DFT results

RbAg2SbS4 (space group P3221)
functional: r²SCAN+rVV10
m*_DOS (electrons): 0.23 mₑ
Nc at room temperature: 2.7e+18 cm^-3
energy separation to the next conduction band: 0.65 eV
hole effective mass mh*: 0.61 mₑ
density of states effective mass of holes: 0.57 mₑ
effective valence band density of states (300 K): 1.1e+19 cm^-3

Na2AgF6 (sodium silver fluoride) (space group P2_1/c)
functional: r²SCAN
electron band mass: 47.00 mₑ

C16H17AlBrNS (space group P-1)
functional: r²SCAN+rVV10
per-atom electron population of the occupied N(2p) states: 3.6
barycentre of the filled part of the N 2p band referenced to the valence band edge Ev: -5.11 eV
per-atom electron population of the occupied H(1s) states: 0.8
barycentre of the filled part of the H 1s band referenced to the valence band edge Ev: -5.69 eV
per-atom electron population of the occupied Al(3p) states: 1.2
barycentre of the filled part of the Al 3p band referenced to the valence band edge Ev: -3.13 eV

MgCo3B2 (space group P6/mmm)
functional: r²SCAN
shear modulus G: 126 GPa
Young's modulus: 317 GPa
Poisson's ratio: 0.26
ρ_calc: 6.22 g/cc
bulk modulus under hydrostatic loading: 216 GPa
universal anisotropy index A^U: 0.27

Cs2Pt3PaO12 (cesium platinum protactinium oxide) (space group R-3m)
functional: r²SCAN
site-projected magnetic moment of Pt: 0.34 Bohr magnetons

CrAs4 (chromium arsenide) (space group C2/c)
functional: r²SCAN
per-atom electron population of the occupied Cr(3d) states: 5.0
centre of gravity of the occupied Cr 3d states with respect to the Fermi energy: -2.62 eV
per-atom electron population of the occupied As(4s) states: 1.7
centre of gravity of the occupied As 4s states with respect to the Fermi energy: -11.74 eV
per-atom electron population of the occupied As(4p) states: 3.4
centre of gravity of the occupied As 4p states with respect to the Fermi energy: -4.22 eV

La2MnSnSe5 (lanthanum manganese tin selenide) (space group Cmc2_1)
functional: r²SCAN+rVV10
m*_DOS (electrons): 1.3 mₑ
Nc at room temperature: 3.8e+19 cm^-3
gap to the next-higher conduction band in the same spin channel: 0.39 eV
hole effective mass mh*: 0.90 mₑ
density of states effective mass of holes: 1.1 mₑ
effective valence band density of states (300 K): 3.1e+19 cm^-3

YSc3C2S2 (space group P3m1)
functional: r²SCAN
shear modulus G: 89.9 GPa
Young's modulus: 218 GPa
Poisson's ratio: 0.21
ρ_calc: 3.97 g/cc
bulk modulus under hydrostatic loading: 127 GPa
universal anisotropy index A^U: 0.05

GdVO4 (space group I41/a)
functional: r²SCAN
Gd-site Vzz: -7.85 ×10²¹ V/m²
asymmetry parameter of the electric field gradient at Gd: 0.00
Gd NQCC (absolute value): 241 MHz
highest-frequency Gd NQR line: 120 MHz
V-site Vzz: 4.63 ×10²¹ V/m²
asymmetry parameter of the electric field gradient at V: 0.00

BaMgSe2 (space group Pnma)
functional: r²SCAN+rVV10
per-atom electron population of the occupied Ba(5p) states: 6.0
barycentre of the filled part of the Ba 5p band referenced to the valence band edge Ev: -12.49 eV
per-atom electron population of the occupied Se(4p) states: 5.4
barycentre of the filled part of the Se 4p band referenced to the valence band edge Ev: -1.84 eV

CsRb2MgF5 (space group Immm)
functional: r²SCAN
per-atom electron population of the occupied Cs(5p) states: 5.9
barycentre of the filled part of the Cs 5p band referenced to the valence band edge Ev: -4.74 eV
per-atom electron population of the occupied Rb(4p) states: 6.0
barycentre of the filled part of the Rb 4p band referenced to the valence band edge Ev: -7.30 eV
per-atom electron population of the occupied F(2p) states: 5.8
barycentre of the filled part of the F 2p band referenced to the valence band edge Ev: -0.72 eV

F6LiNaSi (space group P312)
functional: r²SCAN shifted to the HSE06 gap
zero-frequency electronic refractive index: 1.34
clamped-ion dielectric permittivity ε(∞): 1.80
refractive index at 589 nm: 1.35
long-wavelength refractive-index anisotropy: 0.005
Δn(589 nm): 0.005
Abbe number: 150

S2Se2Tl2U (space group Immm)
functional: r²SCAN shifted to the HSE06 gap+SOC
zero-frequency electronic refractive index: 3.93
clamped-ion dielectric permittivity ε(∞): 15.4
refractive index at 589 nm: 3.03
long-wavelength refractive-index anisotropy: 0.807
Δn(589 nm): 0.586
photon energy at which the direct absorption coefficient reaches 1 μm⁻¹: 0.81 eV

Pd2CuIn3 (space group P4/mmm)
functional: r²SCAN
volume: 17.2 Å^3/atom

AgPdF3 (silver palladium fluoride) (space group P2_1/m)
functional: r²SCAN
K/G: 4.00
longitudinal wave velocity: 3.00 km s⁻¹
transverse acoustic velocity: 1.30 km s⁻¹
average acoustic velocity: 1.47 km s⁻¹
ΘD: 181 K
lower limit of lattice thermal conductivity: 0.53 W/(m·K)

hexagonal AgNiO2 (space group P6_3/mmc)
functional: HSE
calculated energy gap: 0.00 eV

Ba2MgZn4Ge3 (barium magnesium zinc germanide) (space group P-4m2)
functional: r²SCAN
per-atom electron population of the occupied Ge(4p) states: 4.1
centre of gravity of the occupied Ge 4p states with respect to the Fermi energy: -2.49 eV

Br2ClLi2Rb (space group Cmcm)
functional: r²SCAN+rVV10 shifted to the HSE06 gap
photon energy at which the direct absorption coefficient reaches 1 μm⁻¹: 5.95 eV
calculated absorption threshold measured from the band-gap energy: 0.16 eV
photon energy at which the direct absorption coefficient reaches 10 μm⁻¹: 6.69 eV
direct contribution to the absorption coefficient at 589 nm: 0.00 per μm
ideal solar cell efficiency η (thickness L = 0.5 μm, direct absorption): 0.0 %

intermetallic Y3Pd2PtIn3 (space group P-62m)
functional: r²SCAN
K0: 99 GPa

KO3 (potassium oxide) (space group I4/mcm)
functional: r²SCAN
volume: 16.4 Å^3/atom
measured: volume 16.35 Å³/atom (diffraction)

FeInNpO6 (space group P42nm)
functional: r²SCAN+U
calculated smallest direct band-gap energy Eg,dir: 1.92 eV
calculated Eg (with SOC): 1.84 eV

SrBi3 (space group Immm)
functional: r²SCAN+rVV10
energy width ΔE of the hyperbolic window: 0.00 eV
absorptive part ε2 of the interband dielectric function averaged from 800 to 2500 nm: 38

intermetallic MgZn4Ga2 (space group P-1)
functional: r²SCAN
unscreened plasma energy of the conduction electrons: 7.05 eV
lowest of the three principal unscreened plasma energies: 5.67 eV
energy of the lowest-lying plasmon: 13.06 eV
−ε′/ε″ (633 nm): 0.76
fraction of incident sunlight absorbed by an opaque specimen: 22 %
visible light transmission (VLT) through a 10 nm film: 9 %

intermetallic ZrRhAl5 (space group P4/mmm)
functional: r²SCAN
K0: 123 GPa